1. C2HgN2 (I-42d), strained +4.5% in shear between [110] and [001]: optB88-vdW electron effective mass 1.36 m₀
2. Cs2HgSe2 (C2/m), +2.4% equibiaxial strain in (001): PBEsol computed min. direct gap 1.596 eV [expt.: Cs2HgSe2 (Pbam): optical gap = 3.0 eV (at an unstated temperature, by diffuse reflectance, on a powder)]
3. γ-TiAl (P4/mmm), +1% uniaxial strain along [001]: PBEsol density of electronic states g(E) within roughly 0.2 eV on either side of the Fermi level 0.918 states/eV per atom, mean Fermi speed 3.676 10⁵ m/s, strain energy per atom 0.664 meV/atom, axial stress under uniaxial loading (tensile positive) 1.184 GPa
4. InAl6BN8 (P3m1): r2SCAN volume per atom 10.5 Å3/atom